[rev-vdW-DF2] Pb2HgO2Cl2 (space group C2/m), biaxially strained by +2.4% in the (010) plane: cell volume per atom = 22.5 Å³/atom
[DFT (PBEsol)] TmMn2Ge2 (space group I4/mmm), biaxially strained by +3% in the (110) plane: computed band-gap energy = 0.00 eV
[HSE06+D3(BJ)] Ti3S2SeTe3 (space group R3), lattice parameters set to Hf3S2SeTe3 values: optical reflectivity at a wavelength of 589 nm = 44.55 %, n(589 nm) = 2.624, k at 589 nm = 2.408, n(193 nm) = 1.320, k at 193 nm = 1.176
[DFT (LDA)] LaC2 (space group Fm-3m): density of states N(E) averaged over approximately E_F ± 0.2 eV = 0.917 states/eV per atom, average band velocity magnitude at E_F = 4.938 10⁵ m/s
[DFT (r2SCAN)] LaLi5 (space group F-43m): cell volume per atom = 23.6 Å³/atom
[PET-OMat-S (machine-learned potential)] Pd2Cu13 (space group P-1) (remark: without LO-TO splitting): highest-frequency Γ mode without LO–TO splitting = 233 cm⁻¹
[DFT (LDA)] CoNiCu (space group P3m1): magnetic moment = 0.66 μ_B/atom
[AM05] LaFe2Ga (space group P63/mmc): density of states N(E) averaged over approximately E_F ± 0.2 eV = 1.090 states/eV per atom, near-E_F spin polarization = -23.07 %, largest on-site spin moment = 1.362 μ_B
[DFT (r2SCAN)] Cd3Zn2Se3Te2 (space group R3m), at 4 GPa: cell volume per atom = 22.0 Å³/atom
[DFT (r2SCAN)] Sc2Ge2Te7 (space group C2/m): computed band-gap energy = 0.00 eV
[DFT (PBEsol)] YRh2GaPb (space group P4/nmm) (remark: without LO-TO splitting): highest-frequency Γ mode without LO–TO splitting = 227 cm⁻¹
[r²SCAN+rVV10] Cr2Pd3Pt5 (space group Pm), ferromagnetic order: magnetic moment = 0.61 μ_B/atom
[DFT (r2SCAN)] Ti2CoPd2Si4 (space group P-3m1): cell volume per atom = 15.4 Å³/atom
[optPBE-vdW] Fe6CoRh (space group P-4m2): density of states N(E) averaged over approximately E_F ± 0.4 eV = 0.902 states/eV per atom, near-E_F spin polarization = -13.32 %, largest on-site spin moment = 2.532 μ_B
[SCAN+rVV10] Sc2CI2 (space group R-3m), initial space group R-3m: cell volume per atom = 23.3 Å³/atom
[DD-r²SCANH] YAl2GaN4 (space group Cmmm): computed band-gap energy = 3.64 eV
[DFT (r2SCAN)] CuAuSn (space group I4/mmm), +2% biaxial strain in the (001) plane (remark: doubtful): E_strained − E_unstrained = 3.865 meV/atom
[DFT (r2SCAN)] InGaAs2 (space group Imma): cell volume per atom = 21.0 Å³/atom
[hybrid DFT (HSE06)] Rb2K2ZnP2 (space group R-3m), [1-100] axis strained uniaxially by +2.4%: c = 26.04 Å, density ρ = 2.398 g cm⁻³, avg. NN distance r_NN = 2.861 Å, minimum distance from Zn to its nearest neighbors = 2.216 Å, distance from Zn to its farthest first-shell neighbor = 2.216 Å, average lateral strain = -0.535 %
[hybrid DFT (HSE06)] Hf4Mo (space group R-3m), lattice parameters set to Ta4Mo values: computed band-gap energy = 0.00 eV
[DFT (PBEsol)] W (space group Im-3m), -1.5% uniaxial strain along [111]: cell volume per atom = 15.6 Å³/atom [expt.: unstrained W (Im-3m): volume 15.85 Å³/atom (diffraction)]
[DFT (LDA)] Ti2Br5F (space group Amm2): ΔH_f = -1.91 eV per atom
[DFT (r2SCAN)] Tl2AsBi (space group I-42d), biaxially strained by +2.4% in the (110) plane, cell otherwise fixed (remark: doubtful): E_strained − E_unstrained = 10.20 meV/atom
[hybrid DFT (HSE06)] CsRb3P2Br10 (space group Pmm2): computed band-gap energy = 3.22 eV
[DFT (PBEsol)] CoPt4Ge3 (space group I4/mmm): magnetic moment = 0.00 μ_B/atom
[rev-vdW-DF2] NbWHf2Te8 (space group Pmm2): ΔH_f = -0.43 eV per atom
[DFT (r2SCAN)] CmSi2 (space group I41/amd) (remark: without LO-TO splitting): highest-frequency Γ mode without LO–TO splitting = 438 cm⁻¹
[r²SCAN+D3(BJ)] CI3F3Si (space group C2/m): m_e* = 1.14 m_e
[B1WC] CCl2F2 (dichlorodifluoromethane) (space group Fdd2): computed direct band gap = 7.487 eV
[B3LYP] CdHg4Se2Te3 (space group I-4m2): computed direct band gap = 0.255 eV
[r²SCAN+D3(BJ)] C2H4As4 (space group Cc) (remark: doubtful): harmonic mean of the directional hole effective masses = 1.067 m_e
[DFT (r2SCAN)] EuCuBi (space group P63/mmc): magnetic moment = 2.33 μ_B/atom [expt.: saturation moment per atom 2.383 μB (hexagonal ZrBeSi-type, single crystal, in a saturating field, in the basal plane, 2 K, isothermal magnetisation up to 16 T)]